First-principles data

LaMnSi2 (space group Cmcm) | PBE | V/N: 18.6 A^3/atom; vs experimental value: volume 18.86 Å³/atom (293 K, diffraction)
CaNi2Si3 (space group I-4m2) | r2SCAN | V/N: 15.3 A^3/atom
KAg2PbTe4 (space group I4mm) | r2SCAN | V/N: 30.2 A^3/atom
Cs2TiCl4 (space group Cmcm) | HSE06 | V/N: 34.0 A^3/atom